Q: What does LDA give for B2 RuAl (biaxial ε∥ = +0.75%, (110) plane)?
A: The density of states within about 0.2 eV of the Fermi energy is 0.767 states/eV per atom, the average Fermi velocity is 5.733 10⁵ m/s, the E_strained − E_unstrained is 1.863 meV/atom and the mean biaxial stress (tension positive) is 3.223 GPa.

Q: What does GGA-PBEsol give for InGaMo2O8 in P-3m1?
A: The c33 is 38.18 GPa, the c44 is 16.42 GPa, the Poisson's ratio (Voigt–Reuss–Hill average) is 0.283, the polycrystalline P-wave velocity is 4.151 km s⁻¹, the S-wave velocity of the polycrystalline material is 2.282 km s⁻¹ and the Debye characteristic temperature from elastic data is 297.2 K.

Q: What does optPBE-vdW give for AgBi3S6 in P-1 (under uniaxial strain of +1.6% in the [010] direction)?
A: The atomic volume is 25.5 Å^3/atom.

Q: What does PET-OMat-S (machine-learned potential) give for CaMg5P4 in P-3m1?
A: The atomic volume is 20.7 Å^3/atom.

Q: What does r2SCAN+D3(BJ)+SOC give for Hf4InB2P in P-6m2?
A: The density of states within about 0.2 eV of the Fermi energy is 0.471 states/eV per atom.

Task: estimate the PET-OMat-S (machine-learned potential) result for Li2BaBiP in I4mm.
Answer: lowest q = 0 optical phonon frequency ν_opt (minus sign if imaginary) 73.87 cm⁻¹

Task: estimate the HSE12 result for Mg2PbSiSb4 in I-4.
Answer: theoretical band gap Eg 0.86 eV

Experimentally, unstrained HfO2 (phase not stated) has a thermal conductivity of 1.14 W/(m K) (298 to 698 K).
Task: estimate the r²SCAN result for HfO2 in Pca21 (-3% biaxial strain in the (001) plane).
Answer: lowest q = 0 optical phonon frequency ν_opt (minus sign if imaginary) 129.3 cm⁻¹, average lattice thermal conductivity at 300 K 15.37 W m-1 K-1 and Tr(κL)/3 at 300 K with zero isotopic mass variance 15.43 W m-1 K-1

Experimentally, ScAuSi (P-6m2) has a volume of 17.42 Å³/atom (diffraction).
Task: estimate the AM05 result for ScAuSi in F-43m.
Answer: atomic volume 19.0 Å^3/atom

Q: What does HISS give for Hf2SiGe in Pmn2_1?
A: The density of states within about 0.4 eV of the Fermi energy is 0.178 states/eV per atom, the Voigt–Reuss–Hill shear modulus is 95.49 GPa, the Young's modulus (Voigt–Reuss–Hill average) is 238.2 GPa, the ω_max(Γ) of the simulation cell is 367.9 cm⁻¹, the formation energy referenced to the Pnma phases of HfSi and HfGe is 9.539 meV/atom and the Poisson's ratio (Voigt–Reuss–Hill average) is 0.247.

Task: estimate the r2SCAN+D3(BJ) result for AgH3NI in P2_1/m (remark: doubtful: it includes the strain energy of another functional's geometry).
Answer: formation energy per atom -0.42 eV atom⁻¹

Task: estimate the LAK result for Sr4As2BrI in R-3m.
Answer: theoretical band gap Eg 1.91 eV

Task: estimate the r2SCAN+SOC result for Ta3Mo5 in Fmmm.
Answer: formation energy per atom -0.12 eV atom⁻¹

Q: What does GFN1-xTB (tight binding) give for W4S5Se3 in P3m1 (remark: doubtful: it relaxed to a cell whose proportions differ from the given one's by over 8%)?
A: The lowest q = 0 optical phonon frequency ν_opt (minus sign if imaginary) is 16.36 cm⁻¹.

Task: estimate the HSE result for Mn5FeAl3 in Fmm2 (remark: doubtful: a missing or small moment may come from starting with too little spin, or none).
Answer: density of states within about 0.4 eV of the Fermi energy 0.618 states/eV per atom and formation energy referenced to the I4/mmm phases of Mn2Al and Fe2Al 171.9 meV/atom

Task: estimate the r²SCAN result for MgBeSe2 in Pmc2_1.
Answer: atomic volume 21.5 Å^3/atom

Task: estimate the GGA-PBEsol result for LaZrTaO6 in P-31c (on the lattice of LaTiTaO6).
Answer: εs 22.5

Q: What does r²SCAN give for Al4La in I4/mmm (constrained to the Mg4La lattice) (remark: doubtful)?
A: The ħω_p,ab is 4.802 eV and the intraband plasma frequency ωp (E ∥ c) is 6.072 eV.

Task: estimate the vdW-DF-cx result for HfZrTiSe6 in P312 (pressurized to 1 GPa).
Answer: atomic volume 22.6 Å^3/atom

Q: What does GGA-PBEsol give for HfWGeSi3 in P4mm?
A: The density of states within about 0.2 eV of the Fermi energy is 0.271 states/eV per atom, the Voigt–Reuss–Hill shear modulus is 137.7 GPa, the Young's modulus (Voigt–Reuss–Hill average) is 327.1 GPa, the c11 is 290.2 GPa, the c12 is 119.7 GPa and the c13 is 102.0 GPa.

Task: estimate the mBEEF result for WNi in Cmcm.
Answer: atomic volume 12.7 Å^3/atom

Q: What does HSE give for Si3GeO8 in Pmmm?
A: The theoretical band gap Eg is 6.28 eV.

Task: estimate the PET-OMat-S (machine-learned potential) result for Nb5Hf in C2/m (under uniaxial strain of -1% in the [100] direction).
Answer: lowest q = 0 optical phonon frequency ν_opt (minus sign if imaginary) 93.76 cm⁻¹

Task: estimate the N12 result for Ga5N4As in I-4m2.
Answer: atomic volume 13.1 Å^3/atom